wurtzite GaN, biaxial ε_∥ = -1.5%, (0001) plane by PBE+D3(BJ) => volume 11.4 Å³ per atom [expt.: unstrained GaN (P63mc): volume = 11.52 Å³/atom (diffraction)]
hexagonal Zr5AgSb3 [No. 193], [11-20] axis strained uniaxially by +0.8% by PET-OMat-S (machine-learned potential) => volume 21.7 Å³ per atom
Hf2TiO6 [I4/mmm], at 12 GPa by DFT (PBEsol) => volume 9.7 Å³ per atom
rhombohedral Li2Ca4HgCd [No. 166] by PBE+D3 => volume 27.5 Å³ per atom